Simulation summary

We ran PBE+D3(BJ) on tetragonal In₂BiF (space group P4/nmm, no. 129) (ε_biax = -0.8% in the (001) plane) and found that its volume is 25.2 Å3/atom.

We ran HSE06@PBE on rhombohedral YAlO₃ (space group R32, no. 155) ([0001] axis strained by -3%, remaining dimensions unchanged) and found that its calculated band gap E_g is 5.95 eV.

When trigonal Te (space group P3₁21, no. 152) (P = 4.5 GPa) is calculated with PBE+D3(BJ), the minimum optical phonon frequency ω_min at the Γ point (imaginary modes negative) is 78.38 cm^-1.

When rhombohedral PdIn₂ (space group R3m, no. 160) is calculated with GGA-PBEsol (remark: doubtful: it includes the strain energy of another functional's geometry), the formation energy from the elements is -0.21 eV/atom.

We ran r²SCAN on ScGdO3 (space group P3m1) and found that its net magnetization is 1.40 μ_B/atom.

When gamma′-Fe₄C (space group Pm3̄m, no. 221) is calculated with GGA-PBEsol, the density of states within about 0.2 eV of the Fermi energy is 1.016 states/eV per atom, the spin polarisation in the vicinity of the Fermi level is -73.42 % and the largest local magnetic moment (spin contribution) is 3.016 μB.

When tetragonal IrO₂ (space group P4₂/mnm, no. 136) is calculated with optB88-vdW, the volume is 10.8 Å3/atom. Experimentally, it has a volume of 10.68 Å³/atom (diffraction).

When anatase (TiO₂) (P = 10 GPa) is calculated with DFT-LDA, the calculated band gap E_g is 1.94 eV. In experiments on TiO2 (anatase, I41/amd) at ambient pressure, the band gap is 3.2 eV (bulk value).

When SiSn (space group P63mc) (+1% biaxial strain in the (0001) plane) is calculated with DFT-LDA, the volume is 26.6 Å3/atom.

We ran LAK on rhombohedral Y₂Sc₂AlN₅ (space group R3m, no. 160) and found that its calculated band gap E_g is 0.77 eV.

When GaAl3As3Sb (space group Pmm2) is calculated with MACE-MPA-0 (machine-learned potential), the VRH shear modulus G is 29.96 GPa, the Hill-averaged Young's modulus is 78.18 GPa, the Hill-averaged Poisson ratio is 0.305, the H_V (empirical estimate) is 4.524 GPa, the v_L (polycrystal) is 5.075 km/s and the polycrystalline shear wave velocity is 2.689 km/s.

We ran GGA-PBEsol on CoTl3 (space group P42/mnm) and found that its net magnetization is 0.23 μ_B/atom.

We ran GGA-PBEsol on monoclinic CrMnB₈ (space group C2/m, no. 12) (ε_biax = +0.5% in the (001) plane) and found that its density of states within about 0.2 eV of the Fermi energy is 0.187 states/eV per atom, its spin polarisation in the vicinity of the Fermi level is 31.84 %, its largest local magnetic moment (spin contribution) is 0.539 μB, its E_strain is 0.560 meV atom⁻¹ and its half-trace of the in-plane stress tensor (compression negative) is 2.968 GPa.

We ran rigid-ion Morse (force field) on orthorhombic Zr₃GeO₈ (space group Cmmm, no. 65) and found that its B_0 is 265 GPa.

We ran GGA-PBEsol on orthorhombic CaGe₆N₈ (space group Imm2, no. 44) and found that its calculated band gap E_g is 2.92 eV.

When tetragonal Li₄NbO₄ (space group I4/m, no. 87) (+0.5% strain applied along the [100] axis) is calculated with GGA-PBE, the unit cell dimension c is 3.292 Å, the D_calc is 3.131 g/cm³, the average nearest-neighbor distance is 1.946 Å, the distance from oxygen to the closest atom in its first coordination shell is 1.943 Å, the maximum first-shell bond length around oxygen is 2.074 Å and the mean lateral strain ε_lat is -0.154 %.

When orthorhombic MgFeCr₄O₈ (space group Imm2, no. 44) ([100] axis strained by +1.5%, remaining dimensions unchanged) is calculated with GGA-PBE, the net magnetization is 0.29 μ_B/atom.

We ran GGA-PBEsol on L10 FePd (ferromagnetic configuration) and found that its volume is 13.2 Å3/atom.

We ran MACE-MPA-0+D3(BJ) (machine-learned potential) on tetragonal Pb₂HfZrO₆ (space group P4/mmm, no. 123) (P = 3 GPa) (remark: without LO-TO splitting) and found that its highest-frequency Γ mode without LO–TO splitting is 781 cm^-1.

We ran SevenNet-l3i5 (machine-learned potential) on rhombohedral ScInO₃ (space group R32, no. 155) and found that its VRH shear modulus G is 64.44 GPa, its Hill-averaged Young's modulus is 170.8 GPa, its second-order elastic constant C11 is 268.3 GPa, its second-order elastic constant C12 is 141.3 GPa, its second-order elastic constant C13 is 111.7 GPa and its second-order elastic constant C33 is 218.8 GPa.

We ran PET-OMat-S (machine-learned potential) on tetragonal Sr₂AlTaO₆ (space group P4/mmm, no. 123) and found that its volume is 12.4 Å3/atom.

We ran PET-OMat-S (machine-learned potential) on Co3Ni2Si10 (space group R-3m) (-2% uniaxial strain along [1-100]) and found that its volume is 12.9 Å3/atom.

We ran CHGNet 0.3.0 (machine-learned potential) on artroeite (H₂PbAlO₂F₃) (ε_biax = -1.2% in the (001) plane) and found that its E_strain is 0.869 meV atom⁻¹ and its half-trace of the in-plane stress tensor (compression negative) is -1.023 GPa.

When scheelite LaNbO₄ (ε_biax = -3% in the (001) plane) is calculated with GGA-PBEsol, the half-trace of the in-plane stress tensor (compression negative) is -8.274 GPa.